Q: What does r2SCAN give for CaLa2S2F4 in I4/mmm?
A: The shear modulus μ is 48 GPa and the Young's modulus E is 123 GPa.

Task: estimate the r2SCAN result for Sr2Zn3 in Cmcm.
Answer: shear modulus μ 12 GPa and Young's modulus E 31 GPa

Q: What does r2SCAN+rVV10 give for FeOCl-type zirconium nitride bromide?
A: The shear modulus μ is 30 GPa and the Young's modulus E is 73 GPa.

Q: What does r2SCAN give for the (10-11) surface plane of Ti4CuO2 in P-3m1?
A: The vacuum work function is 3.38 eV.

Task: estimate the a search for hops corrected in HSE06 (with a learned potential, which alone relaxed some or all structures) result for InRuO4 in P21/c (ion: O, by: vacancy, directions: 3).
Answer: activation energy for oxygen migration in all three dimensions by the vacancy mechanism, calculated with HSE06 1.91 eV

Q: What does r2SCAN+rVV10 give for Hf3Se4 in I4132?
A: The theoretical band gap is 0.00 eV.

Q: What does r2SCAN give for CaNiIr in Imma?
A: The magnetic moment is 0.07 μB/atom.

Q: What does PBE0 give for Zn4Sn3MoP16O48 in P1?
A: The formation energy from the elements is -2.07 eV atom⁻¹.

Task: estimate the PBEsol result for Pd5B in P21/c.
Answer: theoretical density 11.14 g/cm³, decomposition energy ΔE_d (compound minus competing phases) -2 meV/atom and electronic density of states at the Fermi level N(E_F) 0.36 per eV per atom

Q: What does r2SCAN give for CaBi6O4(PO4)4 in P-1?
A: The theoretical band gap is 4.16 eV.

Q: What does r2SCAN+U give for Sc11CrW12O48 in P2/m?
A: The formation energy from the elements is -2.86 eV atom⁻¹.

Task: estimate the r2SCAN result for CsSb3O8 in C2/c.
Answer: formation energy from the elements -1.53 eV atom⁻¹

Q: What does r2SCAN give for Sr6Cd5 in Immm?
A: The shear modulus μ is 13 GPa and the Young's modulus E is 33 GPa.

Q: What does r2SCANh give for In31GaN32 in Pm-3m?
A: The formation energy from the elements is 0.07 eV atom⁻¹.

Task: estimate the RPBE result for the (110) surface of Nb5S4 in I4/m.
Answer: hydrogen adsorption energy calculated with the RPBE functional 0.01 eV

Q: What does r2SCAN give for ZnInGeAs3 in Cm?
A: The volume is 24.5 A^3/atom.

Task: estimate the HSE06 result for AgAlTeSe in I212121.
Answer: theoretical band gap 2.07 eV

Task: estimate the r2SCAN result for the (110) surface plane of MnIr7 in Fm-3m.
Answer: vacuum work function 4.95 eV

Q: What does r2SCAN give for the (001) surface plane of DyZrSb in I4/mmm?
A: The vacuum work function is 2.47 eV.

Q: What does HSE06 give for X2-Lu2SiO5 in C2/c?
A: The theoretical smallest direct gap is 6.18 eV, the theoretical fundamental gap including spin–orbit effects is 6.17 eV, the theoretical density is 7.33 g/cm³ and the decomposition energy ΔE_d (compound minus competing phases) is -11 meV/atom.
As measured, Lu2SiO5 (C2/c) has an optical gap of 6.6 eV (8 K) and a density of 7.35 g/cm³ (single crystal).

Q: What does r2SCAN give for Ca12AgV7O32 in P1?
A: The volume is 13.1 A^3/atom.

Q: What does r2SCAN give for Nb2SnB in P63/mmc?
A: The formation energy from the elements is -0.48 eV atom⁻¹.

Q: What does r2SCAN give for the (10-11) surface plane of CaNiAl9 in P63/mmc (treated as non-magnetic)?
A: The surface energy per unit area is 0.93 J m-2.

Q: What does the study of doping limits (r2SCAN+rVV10, against HSE06's band edges) give for boron carbide in Cm?
A: The upper limit of the Fermi level under n-type doping, measured down from the CBM is 2.28 eV, the p-type pinning energy relative to the VBM is -0.56 eV and the larger of the n-type and p-type doping limits is 2.28 eV.

Q: What does r2SCAN+U give for Na2MnCr2O6 in C2/m (remark: the magnetic order is undecided)?
A: The magnetic moment is 0.27 μB/atom.

Task: estimate the r2SCAN+rVV10 result for Al2SiTe in I-42d.
Answer: theoretical density 3.32 g/cm³, decomposition energy ΔE_d (compound minus competing phases) 41 meV/atom and cohesive energy per atom 3.88 eV atom⁻¹

Task: estimate the r2SCAN result for the (041) surface plane of Hf2ZnN in Cmcm.
Answer: surface energy per unit area 2.06 J m-2

Q: What does r2SCAN give for zircon scandium vanadate?
A: The clamped-ion dielectric permittivity ε(∞) is 4.66, the frequency of the softest optical mode at the Brillouin-zone center is 104 cm^-1 and the wavenumber of the highest vibrational mode at the Brillouin zone center with TO–LO splitting is 975 cm^-1.

Q: What does r2SCAN+D4 give for HgGa2Se2 in R-3m?
A: The volume is 26.8 A^3/atom.

Q: What does HSE06 give for BaLu2O4 in Pnma?
A: The theoretical band gap is 4.69 eV.

Task: estimate the r2SCAN+rVV10 result for NbCu in Cmcm.
Answer: theoretical density 8.85 g/cm³, decomposition energy ΔE_d (compound minus competing phases) 80 meV/atom, cohesive energy per atom 5.39 eV atom⁻¹ and electronic density of states at the Fermi level N(E_F) 0.62 per eV per atom

Q: What does HSEsol give for ordered BeSiAs0.5P1.5 in C2?
A: The volume is 16.9 A^3/atom.